formula, space group, case, theory, remark, result, lab value
VMo3N4, P63/mmc, -, DFT (r2SCAN), doubtful: it includes the strain energy of another functional's geometry, formation energy -0.7 eV/atom, -
Ge3F8, #14, "P-for-Ge substitution (6-fold site), 8.33% P doping", r²SCAN+rVV10, -, cell length a 4.848 angstrom; length of lattice vector b 5.029 angstrom; cell length c 12.64 angstrom; average distance from the impurity site to the 6 nearest atoms 1.620 angstrom; change in average atomic volume 1.428 %, -
PtK2H4, #139, "(100) face, thickness t = 8.5 Å", DFT (PBEsol), -, vertical distance between the film's topmost and bottommost nuclei 7.869 angstrom; minimum distance between any two atoms 1.639 angstrom, -
NaSbSeTe, #160, "(11-20) face, thickness t = 8.4 Å", HSE06@PBE, -, CBM depth below vacuum 3.3 eV, -
MgZn2Se3, Imm2, "(010) surface, 12.2 Å film", DFT (PBE), -, ionisation energy 6.0 eV, -
Al3InSc2N6, #157, "(10-10) face, thickness t = 9.8 Å", DFT (PBEsol), -, CBM depth below vacuum 2.3 eV, -
ordered In0.75Al0.25N, #6, "Zn-for-Al substitution, 1/4 substitution", optB86b-vdW, -, computed maximum bandgap in the neighbourhood of the Fermi energy 0.398 eV; computed energy gap between occupied and unoccupied states 0.000 eV, -
ordered Ta0.5Nb0.5, #65, -, PET-MAD-S 1.6 (machine-learned potential), -, formation energy 0.0 eV/atom, -
Sb2Se3, #62, "2D sheet, 4-layer slab", DFT (r2SCAN), -, ionisation energy 5.1 eV, "Sb2Se3 (orthorhombic, Pbnm setting, Pnma): ionisation energy 5.13 eV ((100) face, XPS valence band edge and secondary electron cut-off)"
VWSi2C4, P3m1, "neutral Si vacancy (site 2 of 2), 32-atom cell, from the pure elements", PBE+rVV10L, doubtful: it includes the strain energy of another functional's geometry, E_f 4.1 eV, -
Sn2GeSe6, #12, "2D sheet, 3-layer slab", PET-OMAD-S+D3(BJ) (machine-learned potential), -, cleavage energy 0.6 J/m^2, -
rhombohedral Sb, R-3m, "(0001) surface, 7.4 Å film", DFT (PBEsol), -, average nearest-neighbor distance 2.911 angstrom; vertical distance between the film's topmost and bottommost nuclei 5.216 angstrom; minimum distance between any two atoms 2.911 angstrom, -
TiNbCN, I-4m2, -, DFT (PBE), -, density of states within about 0.4 eV of the Fermi energy 0.347 states/eV per atom, -
AuRbI3, #12, "(010) face, thickness t = 11.8 Å", optB88-vdW, -, CBM depth below vacuum 5.4 eV, -
Hf2N2O, #139, "neutral N self-interstitial, 25-site supercell", DFT (PBEsol), -, total spin magnetic moment of the cell 1 Bohr magnetons; maximum spin magnetic moment on a single atom 0.370 Bohr magnetons, -
AlGaSc2N4, #156, "(11-20) face, thickness t = 5.0 Å", DFT (PBE), -, CBM depth below vacuum 2.4 eV, -